formula, symmetry, theory, result, experiment
BaPb2TeO6, "P21/c, No. 14", r²SCAN, calculated min. direct gap 3.60 eV; calculated band gap in the presence of spin-orbit coupling 3.22 eV, -
Sr4NiTaO8, Cmmm, r2SCAN+U, hole effective density of states (Nv) at 300 K 7.2e+19 cm⁻³; splitting between the top valence band and the next same-spin band 0.60 eV; separation of the valence-band edges of the two spin channels 0.70 eV, -
Mg2Ru5GeB2, "P4/mbm, No. 127", r²SCAN, size of the Ge NMR quadrupolar coupling CQ 33.8 MHz; highest Ge NQR frequency 5.63 MHz; electric field gradient Vzz at B 0.34 ×10²¹ V/m²; asymmetry parameter of the electric field gradient at B 0.24; size of the B NMR quadrupolar coupling CQ 0.331 MHz; highest B NQR frequency 0.167 MHz, -
Cd(NO3)(OH)·H2O, "Pbca, No. 61", r2SCAN+rVV10, electric field gradient Vzz at Cd -15.7 ×10²¹ V/m²; asymmetry parameter of the electric field gradient at Cd 0.49; electric field gradient Vzz at N 0.47 ×10²¹ V/m²; asymmetry parameter of the electric field gradient at N 0.28; size of the N NMR quadrupolar coupling CQ 0.231 MHz; highest N NQR frequency 0.190 MHz, -
TiCoNi2 intermetallic, "Amm2, No. 38", r²SCAN, E_form -0.3 eV/atom, -
Ca2Co intermetallic, "C2/m, No. 12", r2SCAN+rVV10, net spin moment 0.0 μB per atom, -
InPO4, "I41/amd, No. 141", r²SCAN, compression modulus 162 GPa, "InPO4 (Cmcm): bulk modulus = 97 GPa (powder, synchrotron XRD in a diamond anvil cell)"
Lu2Ti2O5Se2, "I4/mmm, No. 139", r²SCAN, mean Bader atomic volume of lutetium 12.7 Å3; mean Bader atomic volume of titanium 7.3 Å3; mean Bader atomic volume of oxygen 14.4 Å3; mean Bader atomic volume of selenium 27.8 Å3, -
LaRhPdSnSb, P4/nmm, r²SCAN, "plasma energy 4.26 eV; √⟨v_F²⟩ 5.67 ×10⁵ m/s; ρ·λ 16.2 ×10⁻¹⁶ Ω m²; minimum plasma frequency 4.09 eV; ωp,max 4.35 eV; product of resistivity and electron mean free path along the most favourable axis 15.2 ×10⁻¹⁶ Ω m²", -
CaPd2GeSi, "P4/nmm, No. 129", r²SCAN, size of the Ge NMR quadrupolar coupling CQ 47.3 MHz; highest Ge NQR frequency 7.89 MHz; electric field gradient Vzz at Si -1.01 ×10²¹ V/m²; asymmetry parameter of the electric field gradient at Si 0.00, -
MgCuGa2 intermetallic, "Cmcm, No. 63", r²SCAN, Cu–Ga nearest-neighbor distance 2.48 Å; Mg–Cu nearest-neighbor distance 2.66 Å, -
SrMgRh intermetallic, "P4/nmm, No. 129", r²SCAN, "plasma energy 3.88 eV; √⟨v_F²⟩ 4.65 ×10⁵ m/s; ρ·λ 18.1 ×10⁻¹⁶ Ω m²; minimum plasma frequency 3.03 eV; ωp,max 4.24 eV; product of resistivity and electron mean free path along the most favourable axis 15.9 ×10⁻¹⁶ Ω m²", -